{"formula": "NaAuSe2 (010)", "sg": "P2_1/c", "case": "d_slab = 8.4 Å", "xc": "hybrid DFT (HSE06)", "VBM depth below vacuum [eV]": 5.2}
{"formula": "TiNiAl2", "case": "(001) film, about 12 Å thick (on the ordered crystal's own axes)", "xc": "DFT-PBEsol", "vacuum work function [eV]": 4.1}
{"formula": "RuCo2PtAl4", "sg": "R-3m", "xc": "MACE-MPA-0 (machine-learned potential)", "K_0 [GPa]": 186}
{"formula": "AlGaBi2O8", "sg": "Immm", "xc": "DFT (r2SCAN)", "VRH shear modulus G [GPa]": 91.47, "VRH Young's modulus [GPa]": 235.7, "excess enthalpy over a mechanical mixture of Cmmm GaBiO4 and Cmmm AlBiO4 [meV per atom]": 1.608, "ν (Hill average)": 0.288, "polycrystalline longitudinal sound velocity [km s⁻¹]": 6.308, "S-wave velocity of the polycrystalline material [km s⁻¹]": 3.439}
{"formula": "ZrNiCuAl", "sg": "F-43m", "case": "substitutional Ag impurity at the Cu site, 1-in-8 replacement", "xc": "DFT-PBEsol", "DOS within ~0.4 eV of E_F [states/eV per atom]": 0.473}
{"formula": "In3GaAl4As8", "sg": "Pm", "case": "substitutional Si impurity at the As site (site 6 of 8), 1-in-16 replacement", "xc": "TPSS", "calculated largest energy gap near the Fermi level [eV]": 0.908, "calculated electronic gap between occupied and empty levels [eV]": 0.000}
{"formula": "PbTe3", "sg": "P4/nmm", "case": "Cl substituting for Te (next to 6 Te), 1 in 24", "xc": "DFT-PBEsol", "DOS within ~0.4 eV of E_F [states/eV per atom]": 0.438}
{"formula": "Y6PdBi2 (10-10)", "sg": "P-62m", "case": "d_slab = 7.2 Å", "xc": "DFT-PBEsol", "surface formation energy [J/m2]": 1.0}
{"formula": "V5Pd (010)", "sg": "C2/m", "case": "d_slab = 9.1 Å", "xc": "DFT-PBEsol", "DOS within ~0.2 eV of E_F [states/eV per atom]": 1.285}
{"formula": "AlBN2 (11-20)", "sg": "R3m", "case": "d_slab = 4.3 Å", "xc": "DFT-PBEsol", "calculated minimum direct band gap [eV]": 0.988}
{"formula": "Nb12Cu3Pb", "sg": "Fm-3", "xc": "DFT (r2SCAN)", "average volume per atom [A^3/atom]": 17}
{"formula": "V3B3C", "sg": "Cmcm", "xc": "PET-OMat-S (machine-learned potential)", "E_f [eV/atom]": -0.7}
{"formula": "Ba7Al4Ge9", "sg": "Fmm2", "case": "neutral Ge vacancy (site 2 of 5), periodic cell with 40 atoms", "xc": "DFT-PBEsol", "DOS within ~0.4 eV of E_F [states/eV per atom]": 0.387}
{"formula": "CsBiSSe", "sg": "R3m", "xc": "hybrid DFT (HSE06)", "VRH shear modulus G [GPa]": 20.60, "VRH Young's modulus [GPa]": 52.04, "elastic modulus C11 [GPa]": 65.62, "elastic modulus C12 [GPa]": 18.68, "elastic modulus C13 [GPa]": 23.55, "elastic modulus C33 [GPa]": 67.08}
{"formula": "Rh2Cu5", "sg": "P-1", "case": "substitutional Zn impurity at the Cu site (next to 8 Cu and 4 Rh), 1-in-20 replacement", "xc": "DFT-PBEsol", "DOS within ~0.4 eV of E_F [states/eV per atom]": 0.938}
{"formula": "ordered SnS0.5Se0.5", "sg": "R3m", "case": "neutral Sn vacancy (next to 3 S), 28-atom cell, chemical potentials of the pure elements", "xc": "r²SCAN+rVV10", "remark": "doubtful: it includes the strain energy of another functional's geometry", "formation enthalpy [eV]": 0.7}
{"formula": "SrVO2H", "sg": "P4/mmm", "observed": "ordered moment = 1.56 μB (for V)", "xc": "DFT (r2SCAN)", "DOS within ~0.4 eV of E_F [states/eV per atom]": 0.259, "spin polarisation of the electronic states near the Fermi level [%]": 99.39, "largest on-site spin moment [Bohr magnetons]": 1.477}
{"formula": "Sr5Ag2Zn", "sg": "Fmmm", "xc": "DFT (r2SCAN)", "DOS within ~0.4 eV of E_F [states/eV per atom]": 0.752}
{"formula": "W2NCl8", "sg": "P-1", "case": "substitutional O impurity at the N site, 1-in-4 replacement", "xc": "hybrid DFT (HSE06)", "DOS within ~0.4 eV of E_F [states/eV per atom]": 0.244}
{"formula": "Ag2HgGeSe3Te (010)", "sg": "Cm", "case": "d_slab = 4.2 Å", "xc": "hybrid DFT (HSE06)", "electron affinity χ [eV]": 3.7}
{"formula": "Mo15SiSb11", "sg": "Cm", "xc": "optB88-vdW", "DOS within ~0.4 eV of E_F [states/eV per atom]": 0.624}
{"formula": "Hf5AgSn3", "sg": "P6_3/mcm", "case": "neutral Hf on the Sn site, periodic cell with 36 atoms", "xc": "DFT (r2SCAN)", "DOS within ~0.4 eV of E_F [states/eV per atom]": 0.659}
{"formula": "LiLa2FeO6", "sg": "R-3", "case": "substitutional vanadium impurity at the Fe site, 1-in-4 replacement", "xc": "r²SCAN+rVV10", "remark": "not the ground state", "substitutional energy [eV]": -4.1}
{"formula": "V2Rh3", "sg": "Immm", "case": "(110) surface, 8.6 Å film", "xc": "r²SCAN+SOC", "calculated electronic band gap [eV]": 0.0}
{"formula": "ordered PdSe0.5Te1.5", "sg": "P2_1", "xc": "DFT (LDA)", "remark": "doubtful: it includes the strain energy of another functional's geometry", "E_f [eV/atom]": -0.3}
{"formula": "Zr8NO3", "sg": "C2/m", "case": "neutral Zr vacancy (site 2 of 3), 36-atom cell, from the pure elements", "xc": "hybrid DFT (HSE06)", "remark": "doubtful: it includes the strain energy of another functional's geometry", "formation enthalpy [eV]": 3.2}
{"formula": "HfTaSi", "case": "thin (100)-oriented layer, ≈11-Å-thick layer with the outermost Ta substituted by Mo, indices in the ordered crystal's lattice basis", "xc": "DFT (r2SCAN)", "vacuum work function [eV]": 4.2}
{"formula": "Ti2AlC MAX phase", "sg": "P6_3/mmc", "case": "substitutional Pt impurity at the Al site, 1-in-8 replacement", "xc": "DFT (r2SCAN)", "DOS within ~0.4 eV of E_F [states/eV per atom]": 0.475}
{"formula": "Zr6Ru5Pd", "sg": "Immm", "case": "(001) surface, 13.8 Å film", "xc": "HISS", "vacuum work function [eV]": 4.2}
{"formula": "CdZn4O5", "sg": "I-4", "xc": "HSE03", "conduction-band effective mass [m_e]": 0.21}
{"formula": "Au7AgIn2Sb2", "sg": "C2/m", "case": "substitutional Ge impurity at the Sb site, 1-in-4 replacement", "xc": "DFT (r2SCAN)", "substitutional energy [eV]": 0.5}
{"formula": "ScTiNi4Al2", "sg": "P4/mmm", "case": "Si substituting for Al (14-fold site), 1 in 8", "xc": "r²SCAN+SOC", "remark": "doubtful: it includes the strain energy of another functional's geometry", "substitutional energy [eV]": 0.0}